Simulation summary

| compound | space group | functional | average volume per atom [Å3/atom] | experiment |
|---|---|---|---|---|
| ZrMnAs | P-62m | DFT-r2SCAN | 16.7 | - |
| YbHCl | P4/nmm | DFT-r2SCAN | 16.2 | - |
| Ce8B4C5N3 | Cm | r2SCAN+rVV10 | 14.6 | - |
| cadmium pyrophosphate | C2/m | r2SCAN+rVV10 | 12.3 | Cd2P2O7 (P-1): volume 12.12 Å³/atom (292 K, diffraction) |
| Pb2CuI5 | P3m1 | r2SCAN+rVV10 | 37.9 | - |
| LiAl3B2O8 | Pmc2_1 | DFT-r2SCAN | 8.1 | - |
| LaTcSi | P4/nmm | DFT-r2SCAN | 22.0 | - |
| YWN3 | R3c | DFT-r2SCAN | 12.2 | - |
| NaLi3Se2 | P-4m2 | DFT-HSE06 | 20.0 | - |
| K2CuNbSe4 | Fddd | r2SCAN+rVV10 | 28.4 | - |
| CoNi2Ga3 | P-3m1 | DFT-r2SCAN | 12.0 | - |
| MgAlBO4 | Pnma | DFT-r2SCAN | 8.7 | volume 8.66 Å³/atom (diffraction) |
| antifluorite rubidium monoxide | - | r2SCAN+rVV10 | 25.0 | volume 25.52 Å³/atom (diffraction) |
| beryllium silicon nitride | P4_12_12 | DFT-r2SCAN | 8.7 | BeSiN2 (Pna21): volume 8.36 Å³/atom (diffraction) |
| Zr8N5 | P-4m2 | DFT-r2SCAN | 15.0 | - |
| AGGS | I-4 | r2SCAN+rVV10 | 22.2 | - |